{"formula": "cubic Ag₃VTe₄", "sg": "P-43m", "case": "+2% biaxial strain parallel to (110), zero out-of-plane strain", "xc": "HISS", "lowest optical-branch frequency at the BZ center (negative for an imaginary mode) [cm-1]": 35.87}
{"formula": "wurtzite CdS", "sg": "P63mc", "case": "-0.5% uniaxial strain along [1-100]", "xc": "PBEsol", "lowest optical-branch frequency at the BZ center (negative for an imaginary mode) [cm-1]": 43.22, "isotropic average of the lattice thermal conductivity tensor at room temperature [W/m·K]": 13.66, "in-plane (⊥ c) lattice thermal conductivity at room temperature [W/m·K]": 13.44, "phonon thermal conductivity along the c-axis at room temperature [W/m·K]": 14.12, "isotopically pure lattice thermal conductivity κ_pure at room temperature, averaged over x, y and z [W/m·K]": 14.39, "experiment": "unstrained CdS (P63mc): thermal conductivity = 20 W/(m K) (283 K, handbook value); unstrained CdS (greenockite, P63mc): thermal conductivity = 14 W/(m K) (in the basal plane); unstrained CdS (wurtzite, P63mc): thermal conductivity = 0.2 W/(cm K), or 20 W/(m K) (along c)"}
{"formula": "trigonal TaWCSe₂", "sg": "P3m1", "xc": "HSE06+D3(BJ)", "lowest optical-branch frequency at the BZ center (negative for an imaginary mode) [cm-1]": 114.7}
{"formula": "orthorhombic Hf₂ZrWN₄", "sg": "Pmm2", "xc": "PET-MAD-S 1.6 (machine-learned potential)", "lowest optical-branch frequency at the BZ center (negative for an imaginary mode) [cm-1]": 117.1}